crystal, symmetry, case, experimental value, functional, volume [Å³/atom]
WCrNi, Imma, -2% biaxial strain in the (010) plane, -, DFT (PBEsol), 12
TiV2Cr, Fm-3m, -, -, MS0, 13
orthorhombic Sn2Co2Ni, Pmma, -, -, PET-OMat-S (machine-learned potential), 15
tetragonal AlLiSe2, I-42d, under uniaxial strain of -0.8% in the [100] direction, -, PET-OMAD-S (machine-learned potential), 23
orthorhombic PbCdNa2, Cmcm, -, PbCdNa2 (F-43m): volume 25.22 Å³/atom (diffraction), DFT (PBEsol), 28
K2NaSbO4, I-4, -, -, r2SCAN meta-GGA, 18
hexagonal ZnPt2, P63/mmc, -, -, r2SCAN meta-GGA, 15
beta-InSe, P63/mmc, at 1 GPa, -, DFT-LDA, 28